DFT results

Calculations on BiSb₅Se₂Te₇ in Cm, No. 8 with SevenNet-l3i5+D3(BJ) (machine-learned potential) yield a compression modulus of 36 GPa.
Calculations on tungsten cobalt platinum phosphide (W₂CoPtP₂) in Pmn2₁, No. 31 with MACE-MPA-0 (machine-learned potential) yield a compression modulus of 251 GPa.
With PBE, we obtain for ordered CdTe₀.₇₅Se₀.₂₅ in P4̄3m, No. 215 a compression modulus of 38 GPa.
With PBE, we obtain for MnCoPd₂ intermetallic in Pmmm, No. 47 a compression modulus of 154 GPa.
Calculations on In₆SbAs₂P₃ in P31m, No. 157 with SevenNet-0 (machine-learned potential) yield a compression modulus of 45 GPa.
With PET-OMat-S (machine-learned potential), we obtain for ordered AlAs₀.₂₅Sb₀.₇₅ in P4̄3m, No. 215 a compression modulus of 52 GPa.
Calculations on Pd₃Ni intermetallic in C2/c, No. 15 with MACE-MPA-0 (machine-learned potential) yield a compression modulus of 160 GPa.
With AM05, we obtain for CsCl-type HgLi in Pm3̄m, No. 221 a compression modulus of 35 GPa.
Calculations on Zr8C3N5 in Cm with PET-OMat-S (machine-learned potential) yield a compression modulus of 230 GPa.
Calculations on Al₆As₄SbP in C222, No. 21 with LDA yield a compression modulus of 73 GPa.
Calculations on rock-salt InN with PET-MAD-S 1.6 (machine-learned potential) yield a compression modulus of 186 GPa. In experiments on it, the bulk modulus is 170 GPa.
Calculations on ScSbSe2Te in R3m with rev-vdW-DF2 yield a compression modulus of 40 GPa.
Calculations on ZrHfBr₂Cl₆ in P1, No. 1 with PET-OMAD-S+D3(BJ) (machine-learned potential) yield a compression modulus of 14 GPa.
With PET-OMat-S+D3(BJ) (machine-learned potential), we obtain for BiSbSeTe₂ in C2/m, No. 12 a compression modulus of 35 GPa.
With PBE, we obtain for zinc hafnium tin oxide (Zn₄HfSnO₈) in F4̄3m, No. 216 a compression modulus of 153 GPa.
Calculations on cadmium mercury zinc selenide (Cd₃HgZn₄Se₈) in R3m, No. 160 with MACE-MPA-0 (machine-learned potential) yield a compression modulus of 46 GPa.
With MACE-MPA-0 (machine-learned potential), we obtain for In2Ga4As5Sb in Cm a compression modulus of 52 GPa.
With r2SCAN+D3(BJ)-ATM, we obtain for LaGe₂TaO₈ in I4̄m2, No. 119 a compression modulus of 189 GPa.
Calculations on ilmenite-type SnZnO₃ with MACE-MPA-0 (machine-learned potential) yield a compression modulus of 151 GPa.
With GFN1-xTB (tight binding), we obtain for indium gallium aluminum phosphide (In₂GaAlP₄) in Pmm2, No. 25 a compression modulus of 72 GPa.
With GFN1-xTB (tight binding), we obtain for SnSi₅Ge₆ in P3m1, No. 156 a compression modulus of 72 GPa.
Calculations on NbTaYLaO₈ in C2, No. 5 with MACE-MPA-0 (machine-learned potential) yield a compression modulus of 128 GPa.
With PBE, we obtain for sodium tantalum oxide (NaTaO₃) in R3̄, No. 148 a compression modulus of 79 GPa.
Calculations on Al with optB88-vdW yield a compression modulus of 66 GPa. In the lab, it shows a bulk modulus of 76 GPa (fcc, 298 K, from elastic constants).